Calculated properties

Formula, Space group, System, Functional, Remark, Result, experiment
Ca3Au, Pnma, axes c < a < b, r²SCAN, -, lattice constant a 7.775 Å; lattice parameter b 9.922 Å; unit-cell parameter c 6.828 Å, "a = 7.795, b = 10, c = 6.78 Å (diffraction, on the paper's own axes)"
cubic Y2O3, -, "H in an interstitial position, in the lowest-energy configuration along its migration path", r²SCAN, not checked against measurements, "relaxation volume at charge +1, Fermi level at the top of the valence band 2.6 Å³; relaxation volume ΔV_rel of the +1 charge state, Fermi energy at the conduction band edge 7.0 Å³", -